Within r2SCAN+U, IrTiF5 (space group C2/m) (remark: the magnetic order is undecided) is found to have a max. atomic moment of 0.40 μ_B, a magnetization of 0.06 T and an energy of the lowest non-ferromagnetic order relative to the ferromagnetic state of 0.0 meV per magnetic atom.
Within DFT-r2SCAN, FeW13Ti2 (space group R-3m) is found to have a net magnetic moment μ of 0.10 μ_B/atom.
Within r2SCAN+U, MnCuYO4 (space group P2/m) is found to have a max. atomic moment of 3.26 μ_B, a magnetization of 0.00 T and an energy of the lowest non-ferromagnetic order relative to the ferromagnetic state of -38 meV per magnetic atom.
Within DFT-r2SCAN, NiCr3Ge4 (space group R3) is found to have a volume per atom of 13.9 A^3/atom.
Within DFT-r2SCAN, Cu3GdO3 (space group P2/c) is found to have a ΔE_f of -1.62 eV atom⁻¹.
Within a photovoltaic cell's simulation (drift-diffusion, with HSE06's gap and AMSET on r2SCAN's bands), AlCdSbTe (space group R3m) (light: sun, lifetime: 1, gap: HSE06, bands: semilocal) is found to have a solar cell efficiency of 19.1 %, an open-circuit voltage under solar illumination of 0.94 V, a short-circuit current per unit incident power under solar illumination of 253 mA/W and a FF (solar illumination) of 81 %.
Within DFT-r2SCAN, Sn5In2V3 (space group P-1) is found to have a net magnetic moment μ of 0.00 μ_B/atom.
SrAs2O6 (space group P-31m) was studied in r2SCAN+rVV10, where its shear modulus G equals 67 GPa and its elastic modulus (E) equals 172 GPa.
Within r2SCAN+rVV10, SrNaSb (space group P-62m) is found to have a net magnetic moment μ of 0.00 μ_B/atom.
Within r2SCAN+U+rVV10, CoWO6C (space group C2/m) is found to have a mass per unit volume of 4.82 g/cm^3, an energy relative to the most stable decomposition products of 332 meV/atom and a total DOS at the Fermi energy of 0.05 per eV per atom.
CuLa3O5 (space group Fmm2) (spin polarisation off) was studied in DFT-r2SCAN, where its mass per unit volume equals 6.03 g/cm^3 and its E_coh equals 6.44 eV atom⁻¹.
Within DFT-r2SCAN, Y2Ba3P4 (space group C2/m) is found to have a mass per unit volume of 4.37 g/cm^3, an energy relative to the most stable decomposition products of 93 meV/atom, an E_coh of 4.53 eV atom⁻¹ and a total DOS at the Fermi energy of 0.04 per eV per atom.
TaVC (space group P3m1) was studied in DFT-r2SCAN, where its calculated E_g equals 0.00 eV.
W2ZrO7 (space group P-1) was studied in r2SCAN+rVV10, where its volume per atom equals 11.8 A^3/atom.
In the lab, VO2 (monoclinic M1, P21/c) shows a bulk modulus of 213 GPa (300 K, high-pressure powder XRD). Within r2SCAN+U, VO2 (space group Pmn21) is found to have a bulk modulus B_0 of 235 GPa.
Within DFT-r2SCAN, Ti2K3Cs2F13 (space group Cm) is found to have a mass per unit volume of 3.10 g/cm^3 and an E_coh of 4.68 eV atom⁻¹.
Within r2SCAN+rVV10, Ge3MoN4 (space group Pmc21) is found to have a net magnetic moment μ of 0.00 μ_B/atom.
Sr2Ge2Si (space group P42/mcm) was studied in DFT-r2SCAN, where its volume per atom equals 27.9 A^3/atom.
Ni9N (space group P321) was studied in DFT-r2SCAN, where its volume per atom equals 10.2 A^3/atom.
Within DFT-r2SCAN, CrVSiO4F (space group C2/c) is found to have a stabilization energy of the best altermagnetic state over the best non-altermagnetic state of -25.3 meV per magnetic atom.
Within DFT-r2SCAN, RhFeSi (space group Pnma) is found to have a ΔE_f of -0.49 eV atom⁻¹.
Sb(BF4)F4 (space group Cmcm) was studied in G0W0 from r2SCAN (with r2SCAN's spin-orbit coupling added), where its calculated E_g^dir (G0W0+SOC) equals 10.01 eV and its calculated minimum direct gap minus fundamental gap from G0W0 with spin-orbit coupling equals 0.00 eV.
SnIn4Te3 (space group I4/mcm) was studied in r2SCAN+rVV10, where its net magnetic moment μ equals 0.00 μ_B/atom.
Bi2Ni3S2 (space group P1) was studied in r2SCAN+rVV10, where its net magnetic moment μ equals 0.00 μ_B/atom.